Zr₃Sr₄O₁₀ (I4/mmm)
functional: RS-DDH
calculated Eg (direct): 5.891 eV
median optical excitation energy: 11.03 eV

AuCu2Al (P21/m)
functional: EAM (force field)
bulk elastic modulus: 115 GPa

CuPd₂Zr₃ (Cmmm)
functional: optB88-vdW
formation energy from the elements: -0.46 eV/atom

Zn₂La (Imma)
functional: PET-MAD-S 1.6 (machine-learned potential)
V/N: 22.0 Å³ per atom
experimental value: volume 23.00 Å³/atom (diffraction)

BaYAgSe3 (Cmcm), +1% biaxial strain in the (001) plane
functional: DFT-HSE06
calculated Eg (direct): 2.427 eV

Al₄Cu₄NiCo (Cm), uniaxial strain ε = +0.5% along [001]
functional: PET-OMat-S (machine-learned potential)
V/N: 13.3 Å³ per atom

MoSrO₃ (Imma), uniaxial strain ε = -0.75% along [001]
functional: DFT-r2SCAN
remark: doubtful
D(E) averaged from about 0.2 eV below to about 0.2 eV above EF: 0.399 states/eV per atom

TiCu₂BaS₄ (I222), under 4.5 GPa pressure
functional: DFT-HSE06
V/N: 20.7 Å³ per atom

Ag₃Nb₅ (C2/m)
functional: PET-OMat-S (machine-learned potential)
formation energy from the elements: 0.30 eV/atom

C₈H₁₈N₂Se₄ (C2/m)
functional: optB88-vdW
remark: doubtful: it includes the strain energy of another functional's geometry
formation energy from the elements: -0.06 eV/atom

KOsF6 (R-3)
functional: vdW-DF-cx
calculated band gap: 1.09 eV

Al₂PdIr₂FeTi₂ (P4̄m2)
functional: DFT-r2SCAN
V/N: 14.0 Å³ per atom

Sc₂AsSbO₈ (Cmmm)
functional: DFT-PBEsol
bulk elastic modulus: 192 GPa

Al₂Cu₄Ni (I4mm)
functional: DFT-PBEsol
calculated density: 7.112 g/cm3
nearest-neighbor distance averaged over all atoms: 2.477 Å
a-axis lattice constant: 3.049 Å
lattice parameter c: 18.42 Å
average of the 12 shortest interatomic distances from the Ni site: 2.585 Å

alpha-CF₄ (C2/c), under 2 GPa pressure
functional: r²SCAN+D3(BJ)
remark: doubtful
hole conductivity effective mass (directional harmonic mean): 6.557 m₀

Al₅GaAs₆ (Pmm2), under 2 GPa pressure
functional: DFT-HSE06
calculated Eg (direct): 2.062 eV

SnAg₂MgTe₄ (Ama2)
functional: DFT-HSE06
calculated band gap: 0.82 eV

GaAl₃P₃Bi (R3m)
functional: DFT-HSE06
elastic stiffness constant C13: 38.82 GPa
elastic stiffness constant C33: 148.1 GPa
elastic stiffness constant C44: 39.21 GPa
ν_VRH: 0.256
longitudinal sound speed in the polycrystalline material: 5.699 km/s
speed of sound (shear waves, polycrystal): 3.263 km/s

CdZnCu₄O₈ (F4̄3m)
functional: DFT-r2SCAN
a-axis lattice constant: 8.447 Å
calculated density: 6.170 g/cm3
nearest-neighbor distance averaged over all atoms: 1.988 Å

kotulskite (PdTe) (P6₃/mmc), shear strain of +0.75% between the [11̄00] and [0001] directions
functional: DFT-r2SCAN
D(E) averaged from about 0.2 eV below to about 0.2 eV above EF: 0.474 states/eV per atom
average Fermi velocity: 5.950 10⁵ m/s
energy relative to the unstrained structure: 0.040 meV per atom
τ: 0.112 GPa

Ga₄Cu₄Se₇Te (P3m1)
functional: vdW-DF-cx
D(E) averaged from about 0.4 eV below to about 0.4 eV above EF: 0.535 states/eV per atom

Al₂PtHf₆ (P6̄2m), uniaxial strain ε = +0.8% along [11̄00]
functional: SevenNet-l3i5 (machine-learned potential)
energy relative to the unstrained structure: 0.304 meV per atom
stress along the uniaxial loading direction (positive for tension): 0.619 GPa

FeErC₂ (Amm2)
functional: SOGGA11
formation energy from the elements: -0.41 eV/atom

Ga₂ScYN₄ (R3m)
functional: DFT-r2SCAN
formation energy from the elements: -1.05 eV/atom